Calculations on ordered Mg0.5Zn0.5Se (space group Cm) with HSE06@PBE yield a calculated band gap of 2.83 eV.
Calculations on Hf2ZrMoO8 (space group Amm2) with PBE yield a calculated band gap of 0.77 eV.
With LDA, we obtain for CuGeSb2S5 (space group P3m1) a calculated band gap of 0.00 eV.
Calculations on ordered LiMg0.5Cd0.5 (space group Fm-3m) with MS2 yield a calculated band gap of 0.00 eV.
Calculations on W2MoSi6 (space group C222) with rSCAN yield a calculated band gap of 0.00 eV.
With LDA, we obtain for ordered Ga0.875Al0.125N (space group Cm) (ε_[010] = -1%, uniaxial) a calculated band gap of 1.92 eV.
With PBE0@PBE, we obtain for CdSnO2 (space group P4mm) a calculated band gap of 2.10 eV.
Calculations on KLaHf2O6 (space group Amm2) with HSE06@PBE yield a calculated band gap of 5.57 eV.
With LDA, we obtain for gallium orthophosphate (GaPO4) (space group I-4) (ε_[110] = +3.6%, uniaxial) a calculated band gap of 4.75 eV. Experiment gives unstrained GaPO4 (P3121) a band gap of 7.1 eV.
With r²SCAN+SOC, we obtain for HfTi5N6 (space group P-1) a calculated band gap of 0.00 eV.
Calculations on Ge3Br2I4 (space group P-3m1) (biaxial ε∥ = -2%, (0001) plane) with HSE06@PBE yield a calculated band gap of 1.77 eV.
With PBE+D4, we obtain for ordered ZnTe0.5S0.25Se0.25 (space group P1) a calculated band gap of 1.00 eV.
Calculations on Cu2HgSnS4 (space group I-4) with PBE yield a calculated band gap of 0.00 eV. Measurements on Cu2HgSnS4 (I-42m) find a band gap of 0.9 eV (powder, diffuse reflectance).
With r2SCAN, we obtain for Heusler TiFe2Sn (space group Fm-3m) (biaxial ε∥ = -1.6%, (001) plane) a calculated band gap of 0.27 eV.
With HSE06, we obtain for NbVO5 (space group Cm) a calculated band gap of 3.07 eV.
With TPSS, we obtain for NbCu (space group R-3m) a calculated band gap of 0.00 eV.
Calculations on bismuth tetroxide (BiO2) (space group P42/mnm) (ε_[001] = +3.6%, uniaxial) with LDA yield a calculated band gap of 0.00 eV. Measurements on unstrained BiO2 (monoclinic, C2/c) find an optical gap of 2.0 eV (powder, UV-Vis diffuse reflectance).
Calculations on AuCu4In3 (space group P-6m2) with PBE+SOC yield a calculated band gap of 0.00 eV.
With B3LYP, we obtain for gallium(III) phosphide (GaP) a calculated band gap of 2.80 eV. As measured, it has a band gap of 2.25 eV (zincblende, 300 K).
Calculations on BaCaYPO6 (space group F-43m) with PBE0@PBE yield a calculated band gap of 7.12 eV.
With GLLB-SC, we obtain for Rb4Si2GeCS2 (space group Cm) (+2.4% [100] uniaxial strain, lateral dimensions fixed) a calculated band gap of 2.71 eV.
With HSE06, we obtain for a 2D form of ordered Zr0.5Ti0.5SeTe a calculated band gap of 0.00 eV.
Calculations on LaAgHf2O6 (space group P4/mmm) (in the LaAgTi2O6 lattice) with PBE yield a calculated band gap of 1.83 eV.
Calculations on Zr4S5SeTe2 (space group P3m1) (at 2 GPa) with r2SCAN yield a calculated band gap of 0.00 eV.